Computed values

Crystal  Symmetry  Case  Functional  Remark  Result  experiment
B7Gd5V2  No. 65  -  PBE+U  -  net magnetization 2.7 μ_B/atom  -
GeO8SiW2  No. 47  -  rev-vdW-DF2  -  DOS within ~0.4 eV of E_F 0.316 states/eV per atom  -
S5Se3Zn8  No. 156  -  HSE03  -  calculated minimum vertical band gap 2.446 eV  -
Nb4Se8V  No. 194  pressurized to 8 GPa  LDA  -  net magnetization 0.1 μ_B/atom  -
Ti2NbVO8  Pmmm  -1% biaxial strain in the (100) plane  PBE  -  DOS within ~0.4 eV of E_F 0.412 states/eV per atom; spin polarization near E_F 65.48 %; max. atomic spin moment m_s 1.284 Bohr magnetons  -
CaCo5Ni5Ta  No. 35  -  LDA  -  DOS within ~0.4 eV of E_F 1.307 states/eV per atom; spin polarization near E_F -42.53 %; max. atomic spin moment m_s 1.451 Bohr magnetons  -
BaPbO2S  P4/mmm  at 1.5 GPa  PBE  -  relative change in volume ΔV/V_0 -2.071 %  -
Co9S8  No. 225  +2.25% (001) biaxial strain, out-of-plane dimension fixed  PBE  doubtful  energy relative to the unstrained structure 11.83 meV atom⁻¹  -
Al2B6Fe  No. 166  -  PBE  -  formation energy from the elements -0.1 eV per atom  -
B4CoFe3  No. 6  uniaxially strained by +1% along [001]  PBEsol  -  DOS within ~0.2 eV of E_F 0.698 states/eV per atom; spin polarization near E_F -72.86 %; max. atomic spin moment m_s 1.223 Bohr magnetons; energy relative to the unstrained structure 0.497 meV atom⁻¹; uniaxial normal stress (compression negative) 2.314 GPa  -
BiClO  No. 129  fixed YOCl cell  PBE  -  average distance from each atom to its closest neighbor 2.547 Å; mean bond length between the Bi site and its 4 nearest neighbours 2.311 Å  -
2H-S2Sn  -  pressurized to 3 GPa  HSE06  -  calculated minimum vertical band gap 2.235 eV  S2Sn (P-3m1) at ambient pressure: smallest direct gap = 2.88 eV (optical measurement)